DFT results

- SO2 in #43: DFT (PBEsol) volume 21 A^3/atom; vs lab value: SO2 (Aea2): volume 18.45 Å³/atom (143 K, diffraction)
- calcium tin zinc oxide (CaSn2Zn3O6) in #99: HSE06+D3(BJ) (remark: doubtful: it includes the strain energy of another functional's geometry) ΔEf -1.4 eV/atom
- Rb4TaNb3N8 in P-4: DFT (PBEsol) directional harmonic mean hole mass ⟨1/mh*⟩⁻¹ 0.749 m0, median energy of optical transitions 4.465 eV
- La2Zn6SiGe in #38: HISS theoretical bandgap 0.0 eV
- silver vanadium telluride (Ag3VTe4) in #215: DFT (PBEsol) bulk modulus B 22 GPa
- rubidium thallium scandium selenide (RbTlSc2Se4) in #187: HSEsol theoretical bandgap 1.7 eV
- In3Ga4BSb8 in #156, [11-20] axis strained uniaxially by -2.4%: DFT (PBEsol) E_strained − E_unstrained 3.986 meV per atom, uniaxial stress (tension positive) -1.681 GPa
- CrMnRh4Al2 in P4/mmm: PBEsol+DMFT largest persistent d-electron local moment in the paramagnet 3.901 μB, maximum equal-time d-shell moment 4.016 μB
- lanthanum palladium zinc silicide (LaPdZn2Si) in #44: PET-OMAD-S (machine-learned potential) (remark: doubtful: it relaxed to a cell whose proportions differ from the given one's by over 8%) polycrystalline shear modulus in the Voigt-Reuss-Hill approximation 33.43 GPa, Hill-averaged Young's modulus 89.68 GPa, Poisson's ratio from the Hill-averaged bulk and shear moduli 0.341, polycrystalline longitudinal sound velocity 4.334 km/s, transverse sound velocity vt of the polycrystalline aggregate 2.128 km/s, Debye temperature ΘD from the average sound velocity 270.6 K
- barium strontium tin oxide (BaSrSnO4) in #63: r2SCAN meta-GGA volume 16 A^3/atom
- Pd2NiGa in P4/mmm: DFT-LDA density of electronic states g(E) within roughly 0.2 eV on either side of the Fermi level 0.990 states/eV per atom, average Fermi velocity 2.637 10⁵ m/s, maximum atom-resolved spin moment 0.000 μB
- niobium molybdenum nitride (Nb3MoN4) in #187: DFT (PBEsol) density of electronic states g(E) within roughly 0.2 eV on either side of the Fermi level 0.268 states/eV per atom
- lead zinc tin telluride (Pb2ZnSnTe4) in #123: r2SCAN meta-GGA ΔEf -0.3 eV/atom
- Si6Sn5 in #15: SG4 density of electronic states g(E) within roughly 0.4 eV on either side of the Fermi level 0.462 states/eV per atom
- lanthanum palladium indium silicide (La2Pd4In3Si) in #115: SevenNet-0 (machine-learned potential) (remark: without LO-TO splitting) top zone-centre optical mode 215 cm-1
- cesium thulium oxide (CsTmO2) in #166, in the RbTmO2 lattice: HSE06 hybrid DFT theoretical bandgap 0.0 eV
- CuInTe2 in I-42d: optB86b-vdW (remark: doubtful: it includes the strain energy of another functional's geometry) ΔEf -0.2 eV/atom; vs lab value: formation enthalpy -107.1 kJ/mol
- In3AlNP3 in P3m1: WC volume 22 A^3/atom
- chalcopyrite ZnSiP2 in I-42d: GW (G0W0 from r2SCAN) theoretical bandgap 2.1 eV; vs lab value: band gap 2.07 eV (chalcopyrite, pseudodirect)
- In2TeS in #46, +2.4% isotropic strain within the (001) plane: HSE06 hybrid DFT theoretical bandgap 0.6 eV
- iridium germanide (IrGe4) in #152, -3% isotropic strain within the (0001) plane: HSE06 hybrid DFT density of electronic states g(E) within roughly 0.4 eV on either side of the Fermi level 0.193 states/eV per atom, E_strained − E_unstrained 25.65 meV per atom, average in-plane stress (tensile positive) -8.197 GPa
- PbCl2-type CdF2, +2% isotropic strain within the (010) plane: BEEF-vdW (remark: doubtful) directional harmonic mean hole mass ⟨1/mh*⟩⁻¹ 6.110 m0
- titanium cobalt selenide (Ti4CoSe8) in #12: PET-OMat-S (machine-learned potential) volume 20 A^3/atom
- strontium magnesium tin selenide (SrMgSn2Se4) in #65, +1.5% isotropic strain within the (100) plane: DFT-LDA E_strained − E_unstrained 3.786 meV per atom, average in-plane stress (tensile positive) 1.614 GPa